First-principles data

HfMoSeTe3 (P3m1, no. 156) was studied in rev-vdW-DF2, where its density of states within about 0.2 eV of the Fermi energy equals 0.306 states/eV per atom.

CuCoNbO4 (copper cobalt niobium oxide) (P4122, no. 91) was studied in r2SCAN, where its largest single-site spin moment (m_max) equals 2.640 Bohr magnetons.

In experiments on unstrained GaAs0.6P0.4 (alloy, F-43m), the band gap is 1.91 eV (300 K). Ga5P2As3 (I-4m2, no. 119) (uniaxial strain ∥ [100]: -0.5%) was studied in PBE, where its calculated minimum direct band gap equals 0.648 eV.

A sheet of LaOBiS2 (+1% biaxial strain in its plane) was studied in PBE, where its ⟨dNN⟩ equals 2.534 angstrom, its thickness between the outermost atoms equals 11.03 angstrom, its shortest bond length from S to its first coordination sphere equals 2.495 angstrom and its distance from S to its farthest first-shell neighbor equals 2.903 angstrom.

Within GFN1-xTB (tight binding), SiC4 (R3m, no. 160) ((0001) biaxial strain, ε = +1%) is found to have a calculated energy gap of 1.09 eV.

Within PBEsol, Ba2TiSnO6 (barium titanium tin oxide) (P4/mmm, no. 123) (uniaxial strain ∥ [100]: +1.5%) is found to have an E_strain of 2.069 meV atom⁻¹ and a uniaxial stress (tension positive) of 3.422 GPa.

MnZnO2 (Pmc21) (-2% biaxial strain in the (001) plane) was studied in PET-OMat-S (machine-learned potential), where its E_strain equals 5.333 meV atom⁻¹ and its ⟨σ∥⟩ (tension positive) equals -3.293 GPa.

Ga2AlP3 (gallium aluminum phosphide) (Cm, no. 8) was studied in AM05, where its hole effective mass (harmonic mean over directions) equals 0.296 m0.

Within BLYP, NbMoO4 (I-4m2) is found to have a density of states within about 0.2 eV of the Fermi energy of 0.373 states/eV per atom, a spin polarisation near the Fermi level of 35.94 % and a largest single-site spin moment (m_max) of 2.029 Bohr magnetons.

Mg3Zn2O5 (magnesium zinc oxide) (R-3m, no. 166) was studied in rigid-ion Morse (force field), where its mean atomic volume equals 9.3 Å3/atom.

CsBiNb2O7 (cesium bismuth niobium oxide) (P4/mmm, no. 123) was studied in PBEsol, where its cell length a equals 3.872 angstrom, its c lattice constant equals 11.28 angstrom, its mass density equals 6.282 g/cm3 and its ⟨dNN⟩ equals 2.102 angstrom.

Within PBEsol, ZrNbC2 (zirconium niobium carbide) (R-3m, no. 166) is found to have a mass density of 7.326 g/cm3, a ⟨dNN⟩ of 2.259 angstrom, a cell length a of 3.214 angstrom, a c lattice constant of 15.82 angstrom and a mean distance between the niobium site and the 6 closest atoms of 2.240 angstrom.

CdZnTe2 (cadmium zinc telluride) (P-4m2, no. 115) ((001) biaxial strain, ε = -1%) was studied in PBE, where its hole effective mass (harmonic mean over directions) equals 0.152 m0, its E_strain equals 1.117 meV atom⁻¹ and its ⟨σ∥⟩ (tension positive) equals -0.494 GPa.

In experiments on AlN (P63mc), the volume is 10.43 Å³/atom (diffraction). Within revPBE+D3(BJ), layered hexagonal AlN is found to have a mean atomic volume of 9.5 Å3/atom.

Within HSE06, Ga2OTeI2 (Pmm2, no. 25) (constrained to the Cr2OTeI2 lattice) is found to have a calculated energy gap of 0.00 eV.

AlWN2 (aluminum tungsten nitride) (R-3m, no. 166) was studied in PBEsol, where its density of states within about 0.2 eV of the Fermi energy equals 0.246 states/eV per atom and its average Fermi velocity equals 6.876 10⁵ m/s.

Within r2SCAN, Al6P3As2Sb (Cm, no. 8) is found to have a mean distance between the aluminum site and the 4 closest atoms of 2.451 angstrom.

Within r2SCAN, the Nb-Mo-Pt compound NbMoPt2 (Pm, no. 6) ((001) biaxial strain, ε = +2%) is found to have a calculated energy gap of 0.00 eV.

Within PBE+D3(BJ), LaSbN2I2 (Pmm2, no. 25) (at a pressure of 1 GPa) is found to have a mean atomic volume of 25.8 Å3/atom.

Within MACE-MPA-0+D3(BJ) (machine-learned potential), Ga4Te2SeS (P3m1) is found to have an enthalpy of formation of -0.45 eV atom⁻¹.

In experiments on unstrained SiC (β, F-43m), the static permittivity is 9.72 (300 K). 3C-SiC (F-43m) (+4.5% biaxial strain in the (001) plane, other dimensions held) was studied in PBEsol, where its static relative permittivity equals 11.0.

Measurements on ScPb2NbO6 (alloy, Pm-3m) find a band gap of 3.2 eV (optical absorption edge). Within PBE, ScPb2NbO6 (scandium lead niobium oxide) (Pmm2, no. 25) is found to have a calculated energy gap of 2.38 eV.

Within PBE, K5NBr2 (P4/mmm, no. 123) (at a pressure of 0.5 GPa) is found to have a mean atomic volume of 33.3 Å3/atom.

Within PBE, CdZnO2 (cadmium zinc oxide) (Cm, no. 8) (under biaxial strain of -4.5% in the (001) plane, other dimensions fixed) is found to have an E_strain of 46.80 meV atom⁻¹ and a ⟨σ∥⟩ (tension positive) of -12.20 GPa.

Mg4CdO5 (magnesium cadmium oxide) (Immm, no. 71) (at a pressure of 4 GPa) was studied in PBEsol, where its mean atomic volume equals 9.9 Å3/atom.

Ti2SiTe6 (C2/m, no. 12) ((001) biaxial strain, ε = -2%) was studied in r²SCAN+rVV10, where its density of states within about 0.2 eV of the Fermi energy equals 0.422 states/eV per atom.

Within PBEsol, RuCoNiSi6 (ruthenium cobalt nickel silicide) (P3m1, no. 156) (at a pressure of 3 GPa) is found to have a density of states within about 0.2 eV of the Fermi energy of 0.337 states/eV per atom.

Within PET-OMAD-S (machine-learned potential), HgGeSbBi (R3m) is found to have a C11 of 37.75 GPa, a C12 of 42.34 GPa, a C13 of 39.55 GPa, a C33 of 57.20 GPa and a C44 of 11.35 GPa.

Within PW91, the Sc-Zr-V-Mn compound ScZrVMn (Pmmm, no. 47) (remark: not the ground state) is found to have a calculated energy gap of 0.00 eV.

Within LDA, SnS (tin sulfide) (P63mc, no. 186) is found to have a lowest Γ-point phonon frequency excluding acoustic modes (imaginary reported as negative) of 45.15 1/cm.

Ni3HgO4 (nickel mercury oxide) (Pm-3n, no. 223) was studied in PET-OMat-S (machine-learned potential), where its G_Hill equals 29.66 GPa, its Young's modulus E in the Hill approximation equals 80.64 GPa, its C11 equals 192.7 GPa, its C12 equals 47.02 GPa and its C44 equals 14.58 GPa.

Within PBEsol, YAl2BN4 (Pm, no. 6) is found to have a calculated minimum direct band gap of 2.089 eV.